Calculated properties

Formula & Symmetry & Case & Functional & Result & observed \\
\hline
hexagonal Ta$_4$Cr$_3$ & P6/mmm & - & rVV10 & mean density of states in a window of roughly ±0.2 eV centred on E$_F$ 0.810 states/eV per atom & - \\
tetragonal TiAu$_2$ & I4/mmm & +0.8% uniaxial deformation along [100] & r²SCAN & mean density of states in a window of roughly ±0.2 eV centred on E$_F$ 0.454 states/eV per atom; mean carrier speed at the Fermi energy 3.314 10⁵ m/s; spin polarisation of the electronic states near the Fermi level 43.57 %; largest local magnetic moment (spin contribution) 0.482 μ_B; strain energy E$_s$ 0.041 meV per atom; uniaxial stress (tension positive) 0.004 GPa & - \\
V2SSeTe2 & R3m, no. 160 & on the lattice of Zr2SSeTe2 & HSE06 & mean density of states in a window of roughly ±0.2 eV centred on E$_F$ 0.425 states/eV per atom; spin polarisation of the electronic states near the Fermi level 58.55 %; largest local magnetic moment (spin contribution) 1.997 μ_B & - \\
tetragonal Na$_2$Fe$_2$OSe$_2$ & I4/mmm & - & LDA & mean density of states in a window of roughly ±0.2 eV centred on E$_F$ 0.799 states/eV per atom; spin polarisation of the electronic states near the Fermi level -44.64 %; largest local magnetic moment (spin contribution) 3.196 μ_B & ordered moment = 3 μB (powder, for Fe, 57Fe Mössbauer hyperfine field extrapolated to 0 K) \\
hexagonal Sc$_2$HfO & P6$_3$/mmc & - & r²SCAN & mean density of states in a window of roughly ±0.2 eV centred on E$_F$ 0.796 states/eV per atom & - \\
AgLaSn & P63/mmc & - & r²SCAN & mean density of states in a window of roughly ±0.2 eV centred on E$_F$ 0.210 states/eV per atom; direction-averaged Drude plasma frequency 1.995 eV; Drude plasma frequency for light polarized in the basal plane 2.270 eV; c-axis unscreened plasma energy 1.278 eV; ρ × λ (directional average) 66.27 10⁻¹⁶ Ω m²; ab-plane ρ × λ 53.86 10⁻¹⁶ Ω m² & - \\
Li2Cu & P4/mmm & - & HSE06 & mean density of states in a window of roughly ±0.2 eV centred on E$_F$ 0.280 states/eV per atom & - \\
orthorhombic V$_3$B$_4$ & Immm & - & LDA & mean density of states in a window of roughly ±0.2 eV centred on E$_F$ 0.418 states/eV per atom & - \\
TiIr2Al & I4/mmm & - & HSEsol+SOC & mean density of states in a window of roughly ±0.2 eV centred on E$_F$ 0.185 states/eV per atom; mean carrier speed at the Fermi energy 8.879 10⁵ m/s & - \\
Pt2CuIn & P4/mmm & - & r²SCAN & mean density of states in a window of roughly ±0.2 eV centred on E$_F$ 0.249 states/eV per atom; mean carrier speed at the Fermi energy 6.502 10⁵ m/s & - \\
tetragonal Zr$_4$NiPd & I422 & - & r2SCAN+rVV10 & mean density of states in a window of roughly ±0.2 eV centred on E$_F$ 1.007 states/eV per atom & - \\
cubic CdRh$_2$In & Fm$\bar{3}$m & - & r2SCAN+SOC & mean density of states in a window of roughly ±0.2 eV centred on E$_F$ 0.350 states/eV per atom; mean carrier speed at the Fermi energy 6.217 10⁵ m/s & - \\
tetragonal Au$_3$PtGa$_4$ & P4/mmm & - & optB88-vdW & mean density of states in a window of roughly ±0.2 eV centred on E$_F$ 0.312 states/eV per atom & - \\
CaYCdAg & F-43m & - & HSE06 & mean density of states in a window of roughly ±0.2 eV centred on E$_F$ 0.604 states/eV per atom; mean carrier speed at the Fermi energy 6.171 10⁵ m/s; G$_H$ 23.96 GPa; Young's modulus (Voigt–Reuss–Hill average) 61.49 GPa; C$_{11}$ 67.43 GPa; C$_{12}$ 37.16 GPa & - \\
trigonal ScPd$_2$Mg$_2$ & P$\bar{3}$m1 & same cell size and shape as ScPd$_2$In$_2$ & revTPSS & mean density of states in a window of roughly ±0.2 eV centred on E$_F$ 0.559 states/eV per atom & - \\
tetragonal Pt$_5$AlP & P4/mmm & - & LDA & mean density of states in a window of roughly ±0.2 eV centred on E$_F$ 0.145 states/eV per atom & - \\
hexagonal Cd$_5$Zn & P$\bar{6}$m2 & - & optB86b-vdW & mean density of states in a window of roughly ±0.2 eV centred on E$_F$ 0.298 states/eV per atom & - \\
Heusler TiCu$_2$Al & - & (110) in-plane biaxial strain of -1% & HSE06 & mean density of states in a window of roughly ±0.2 eV centred on E$_F$ 0.327 states/eV per atom; mean carrier speed at the Fermi energy 6.593 10⁵ m/s; strain energy E$_s$ 2.441 meV per atom; avg. in-plane stress (+ = tension) -2.957 GPa & - \\
monoclinic Ba$_4$Pb$_2$BiAsSb$_2$ & Pm & same cell size and shape as Ba$_4$Hg$_2$BiAsSb$_2$ & r²SCAN & mean density of states in a window of roughly ±0.2 eV centred on E$_F$ 0.149 states/eV per atom & - \\
Mo5Pt3 & Cmmm & on the lattice of Nb5Pt3 & BEEF-vdW & mean density of states in a window of roughly ±0.2 eV centred on E$_F$ 1.116 states/eV per atom & - \\
cubic ScPdNi$_4$ & F$\bar{4}$3m & +3% strain along the [110] axis, no transverse cell relaxation & PBEsol & mean density of states in a window of roughly ±0.2 eV centred on E$_F$ 1.192 states/eV per atom; strain energy E$_s$ 10.08 meV per atom; uniaxial stress (tension positive) 8.218 GPa & - \\
CaCo2SiGa & I4mm & on the lattice of CaCo2SiSb & r²SCAN & mean density of states in a window of roughly ±0.2 eV centred on E$_F$ 0.537 states/eV per atom & - \\
tetragonal ScTi$_3$Ag$_4$ & I4mm & same cell size and shape as Zr$_3$ScAg$_4$ & r²SCAN & mean density of states in a window of roughly ±0.2 eV centred on E$_F$ 0.761 states/eV per atom & - \\
tetragonal TaIrAuNi & I$\bar{4}$m2 & - & r2SCAN+rVV10 & mean density of states in a window of roughly ±0.2 eV centred on E$_F$ 0.424 states/eV per atom; mean carrier speed at the Fermi energy 4.746 10⁵ m/s & - \\